{"compound": "CsCl-type KH", "system": "+2.4% biaxial strain in the (001) plane, other dimensions held", "method": "DFT (r2SCAN)", "remark": "without LO-TO splitting", "highest optical phonon frequency at Γ [cm^-1]": 394}
{"compound": "tetragonal CdAc₂O₄", "space_group": "I4/mmm", "system": "on the lattice of MgAc2O4", "method": "MACE-MPA-0 (machine-learned potential)", "remark": "without LO-TO splitting", "highest optical phonon frequency at Γ [cm^-1]": 870}
{"compound": "orthorhombic TiSe₂", "space_group": "Pbcn", "method": "DFT (PBEsol)", "remark": "without LO-TO splitting", "highest optical phonon frequency at Γ [cm^-1]": 323}
{"compound": "CaHf2Ir2", "space_group": "I4/mmm", "method": "DFT (PBEsol)", "remark": "without LO-TO splitting", "highest optical phonon frequency at Γ [cm^-1]": 205}
{"compound": "rhombohedral Sn₃PbSi", "space_group": "R3m", "method": "DFT (PBEsol)", "remark": "without LO-TO splitting", "highest optical phonon frequency at Γ [cm^-1]": 311}
{"compound": "trigonal Cd₅SnS₄Se₂", "space_group": "P3̄m1", "method": "DFT (r2SCAN)", "remark": "without LO-TO splitting", "highest optical phonon frequency at Γ [cm^-1]": 258}
{"compound": "tetragonal In₂GaAl₂N₅", "space_group": "I4̄m2", "method": "DFT (r2SCAN)", "remark": "without LO-TO splitting", "highest optical phonon frequency at Γ [cm^-1]": 737}
{"compound": "rhombohedral VNbC", "space_group": "R3m", "method": "PET-OMAD-S (machine-learned potential)", "remark": "without LO-TO splitting", "highest optical phonon frequency at Γ [cm^-1]": 688}
{"compound": "ZnPd2In", "space_group": "P4/mmm", "method": "DFT (PBEsol)", "remark": "without LO-TO splitting", "highest optical phonon frequency at Γ [cm^-1]": 201}
{"compound": "tetragonal Ba₃Ti₂S₇", "space_group": "I4/mmm", "method": "DFT (r2SCAN)", "remark": "without LO-TO splitting", "highest optical phonon frequency at Γ [cm^-1]": 329}
{"compound": "monoclinic Si₄GeSn₃", "space_group": "Cm", "system": "-1% uniaxial strain along [100]", "method": "DFT (PBEsol)", "remark": "without LO-TO splitting", "highest optical phonon frequency at Γ [cm^-1]": 418}
{"compound": "trigonal Pt₇Ni₂", "space_group": "P3̄1m", "system": "+0.8% biaxial strain in the (11-20) plane", "method": "SevenNet-0 (machine-learned potential)", "remark": "without LO-TO splitting", "highest optical phonon frequency at Γ [cm^-1]": 199}
{"compound": "tetragonal MnSb₂", "space_group": "I4/mcm", "method": "MACE-MPA-0 (machine-learned potential)", "remark": "without LO-TO splitting", "highest optical phonon frequency at Γ [cm^-1]": 123}
{"compound": "rhombohedral ScTaP₂", "space_group": "R3̄m", "method": "PET-OMAD-S (machine-learned potential)", "remark": "without LO-TO splitting", "highest optical phonon frequency at Γ [cm^-1]": 379}
{"compound": "rhombohedral Ga₄Al₃N₇", "space_group": "R3m", "method": "DFT (r2SCAN)", "remark": "without LO-TO splitting", "highest optical phonon frequency at Γ [cm^-1]": 815}
{"compound": "trigonal YBiO₂S", "space_group": "P3m1", "method": "DFT (r2SCAN)", "remark": "without LO-TO splitting", "highest optical phonon frequency at Γ [cm^-1]": 442}
{"compound": "C40 CrSi2", "space_group": "P6222", "method": "hybrid DFT (HSE06)", "remark": "without LO-TO splitting", "highest optical phonon frequency at Γ [cm^-1]": 511, "expt.": "highest zone-centre phonon 456 cm⁻¹ (the highest Raman-active mode, at 295 K, by Raman spectroscopy, on a single crystal)"}
{"compound": "tetragonal V₃Mo₅", "space_group": "P4/mmm", "system": "at 8 GPa", "method": "PET-OMat-S (machine-learned potential)", "remark": "without LO-TO splitting", "highest optical phonon frequency at Γ [cm^-1]": 310}
{"compound": "tetragonal Fr₄Na₄Te₃Se", "space_group": "I4mm", "system": "+2% uniaxial strain along [110]", "method": "hybrid DFT (HSE06)", "remark": "without LO-TO splitting", "highest optical phonon frequency at Γ [cm^-1]": 179}
{"compound": "tetragonal Hf₂AgIn", "space_group": "P4/mmm", "method": "PET-OMat-S (machine-learned potential)", "remark": "without LO-TO splitting", "highest optical phonon frequency at Γ [cm^-1]": 155}
{"compound": "orthorhombic Zn₃SSeTe", "space_group": "Imm2", "method": "PET-OMat-S (machine-learned potential)", "remark": "without LO-TO splitting", "highest optical phonon frequency at Γ [cm^-1]": 266}
{"compound": "TiNbCN", "space_group": "I-4m2", "method": "PET-MAD-S 1.6 (machine-learned potential)", "remark": "without LO-TO splitting", "highest optical phonon frequency at Γ [cm^-1]": 577}
{"compound": "MgAg4Zn2Ga", "space_group": "P4/mmm", "method": "MACE-MPA-0 (machine-learned potential)", "remark": "doubtful: it relaxed to a cell whose proportions differ from the given one's by over 8%; without LO-TO splitting", "highest optical phonon frequency at Γ [cm^-1]": 230}
{"compound": "monoclinic Fe₅Ir", "space_group": "C2/m", "method": "DFT (PBEsol)", "remark": "without LO-TO splitting", "highest optical phonon frequency at Γ [cm^-1]": 324}